DFT results

crystal; space group; system; functional; remark; result; measured
Cu2SeBr; R3m, rhombohedral; (11-20) surface, 3.9 Å thick layer; DFT-PBEsol; -; work function 5.45 eV; -
ordered Al0.5In0.25Ga0.25Se; -; 2D form; AM05; doubtful: it includes the strain energy of another functional's geometry; mixing enthalpy ΔH_mix with respect to In3GaSe4 and Al3GaSe4 in the same 2D structure -7.364 meV/atom; -
Pt2Ni2GeSi; P3m1; -; DFT-PBEsol; -; mean density of states in a window of roughly ±0.2 eV centred on E_F 0.413 states/eV per atom; -
Sc2TiSiO7; Cm, monoclinic; neutral Sc-site vacancy, 33-atom simulation cell, with respect to the elemental phases; DFT-PBEsol; -; formation energy 14.03 eV; -
Cs2RbTaO8 (cesium rubidium tantalum oxide); I-42m, tetragonal; -; DFT (LDA); doubtful; harmonic average of the effective mass of holes over crystal directions 5.730 m₀; -
Ga2AlN3; P3m1; Si substituting for Ga (site 2 of 2), 1 in 8; DFT-r2SCAN; -; "computed width of the largest electronic gap close to E_F 2.591 eV; computed energy of the lowest unoccupied state relative to the highest occupied state 0.000 eV"; Ga2AlN3 (alloy, P63mc): band gap 4.09 eV (film, photoluminescence peak)
Na2TeO3; Pma2; (100) surface, 10.6 Å film; DFT-PBE; -; ionization potential (IP) 4.15 eV; -
SrAl2Si2; P-3m1; (10-11) surface, 6.5 Å film; DFT-PBEsol; -; work function 3.59 eV; -
VTiCN; R3m, rhombohedral; Sn atom occupying a Ti lattice site, with 14.3% tin; DFT-PBE; -; mean density of states in a window of roughly ±0.4 eV centred on E_F 0.451 states/eV per atom; -
TiIrSi2 (titanium iridium silicide); Pmc21, orthorhombic; (010) surface, 9.3 Å thick layer; DFT-PBEsol; -; mean density of states in a window of roughly ±0.2 eV centred on E_F 0.704 states/eV per atom; -
ordered GaP0.5As0.25Sb0.25; Cm, monoclinic; (010) surface, 8.0 Å thick layer; DFT (LDA); doubtful: it includes the strain energy of another functional's geometry; surface energy per unit area 0.77 J/m^2; -
ordered Hf0.25Zr0.75N; R-3m, rhombohedral; neutral Zr on the Hf site, simulation box of 32 atoms; DFT-PBEsol; -; mean density of states in a window of roughly ±0.4 eV centred on E_F 0.305 states/eV per atom; -